First-principles data

compound, symmetry, case, theory, average volume per atom [Å^3/atom], observed
LaF2I, R-3m, "biaxial ε∥ = +3%, (0001) plane", rev-vdW-DF2, 23.3, -
CdHg2S2Se, R3m, -, GGA-PBEsol, 26.4, -
Ru2NiAl3 intermetallic, P4/mmm, uniaxial [001] strain of +0.8%, AM05, 12.8, -
Ti2NbMo5 intermetallic, P4/mmm, -, PET-OMAD-S (machine-learned potential), 15.5, -
Ba2ScBiHf2O9, Cmmm, -, r2SCAN meta-GGA, 14.1, -
Nb4Ru5Cu, C2/m, -, r²SCAN+rVV10, 15.1, -
Pt3Pd4Cu intermetallic, I4/mmm, at 15 GPa, HSE06 hybrid DFT, 13.8, -
yttrium lutetium silver oxide YLuAg4O8, I-4, -, GGA-PBEsol, 12.2, -
francium potassium copper antimonide FrK2Cu3Sb2, R-3m, -, r2SCAN meta-GGA, 30.5, -
TiMn4Mo intermetallic, F-43m, -, TPSS, 12.2, -
Co4AgNi, P-6m2, -, HSE06 hybrid DFT, 13.3, -
Hf4Ta4TeSe3, I4mm, -, r²SCAN+rVV10+SOC, 20.8, -
tungsten germanide W2Ge, P-31m, -, TM, 18.3, -
Chevrel-phase Mo3S4, -, -, r2SCAN meta-GGA, 19.3, volume 18.99 Å³/atom (diffraction)
OsRuRh8 intermetallic, P2/m, "biaxial ε∥ = -1%, (100) plane", GGA-PBEsol, 13.3, -
Pb4GeSi7, P3m1, at 4 GPa, GGA-PBEsol, 23.7, -